Calculated properties

InAlN2 (Pmn21) / WC / computed smallest direct gap 1.041 eV [experimental value: Al0.5In0.5N (alloy, wurtzite, P63mc): optical gap = 2.56 eV (film, sputtered on sapphire, degenerate n-type 10^20-10^21 cm-3, Burstein-Moss shifted)]
rhombohedral MoS2 / non-SCC DFTB+LJ (tight binding) / computed smallest direct gap 2.191 eV
M'-TaYO4 (P2/c, No. 13) / PBE / computed smallest direct gap 4.477 eV [experimental value: TaYO4 (C2/c): band gap = 5.0 eV (transmittance)]
Cu2WS4 (P-42m), sheet, 2 layers / HSE06 / computed smallest direct gap 2.580 eV
alpha-Al2O3 (R-3c, No. 167), (0001) slab, 4.4 Å film / PBE / computed smallest direct gap 3.370 eV [experimental value: bulk Al2O3 (R-3c): band gap = 8.8 eV]
6H-CdI2 (P3m1), sheet, 3 layers / r2SCAN+D4 / computed smallest direct gap 2.898 eV [experimental value: CdI2 (P63mc): smallest direct gap = 3.8 eV (at an unstated temperature, by optical reflectivity, on a single crystal)]
GaScN2 (P3m1, No. 156), (11-20) slab, 8.4 Å film / HSE06 / computed smallest direct gap 2.856 eV
Mo2S3Se (Pmn21, No. 31), isolated sheet, 2 layers / HSE06@PBE / computed smallest direct gap 1.860 eV
ZnMgSe2, (11-20)-oriented film, about 8 Å thick ({110} on the underlying cubic axes), with Te for the outermost Se / PBEsol / computed smallest direct gap 2.164 eV
half-Heusler NiScSb (F-43m, No. 216), (110) slab, 10.7 Å film / PBE0 / computed smallest direct gap 1.059 eV
GeSe2 (I-42d, No. 122), (110) slab, 6.4 Å film / HSE06@PBE / computed smallest direct gap 2.137 eV [experimental value: bulk GeSe2 (P21/c): band gap = 2.5 eV (crystalline)]
Sb4SeSTe4 (Pm, No. 6) / HSE06 / computed smallest direct gap 0.308 eV
AlAs, (110) slab, 4.1 Å film / HSE06 / computed smallest direct gap 2.902 eV [experimental value: bulk AlAs (zincblende, F-43m): smallest direct gap = 3.14 eV (300 K, transmission)]
In2GaP3 (Imm2) / HSE06@PBE / computed smallest direct gap 1.785 eV
ZnO / PW91 / computed smallest direct gap 0.764 eV [experimental value: band gap = 3.3 eV (adamantine, 300 K)]
CsBrF6 (R-3), (11-20) surface, 4.0 Å film / PBE+D3 / computed smallest direct gap 3.746 eV
Ta2O5 (Cmmm), (110) surface, 7.3 Å film / PBE0@PBE / computed smallest direct gap 6.058 eV [experimental value: bulk Ta2O5 (Amm2): band gap = 4.0 eV (powder, diffuse reflectance)]
Pt3SSe5 (P31m, No. 157), isolated sheet, 1 layer / HSE06 / computed smallest direct gap 2.233 eV
stishovite (SiO2), (100) slab, 10.5 Å film / HSE06@PBE / computed smallest direct gap 6.680 eV [experimental value: bulk SiO2 (P42/mnm): optical gap = 8.75 eV (single crystal, 290 K, optical absorption threshold)]
Cd2MgTe3 (P3m1, No. 156), (11-20) slab, 4.7 Å film / PBE / computed smallest direct gap 2.201 eV
Bi2Mg2Ca (P-3m1, No. 164), (0001) slab, 22.8 Å film / HSE06@PBE / computed smallest direct gap 1.242 eV
SiGe (Iba2, No. 45), (100) slab, 6.8 Å film, hydrogen-capped / r2SCAN / computed smallest direct gap 1.264 eV
Cs2GeCl6, (111) film, about 11 Å thick, with Cu for the outermost Cs / HSE06 / computed smallest direct gap 1.232 eV
Y2GeI2 (R-3m, No. 166) / LDA (remark: doubtful: the gap is so narrow that the bands may be crossed or inverted) / computed smallest direct gap 0.394 eV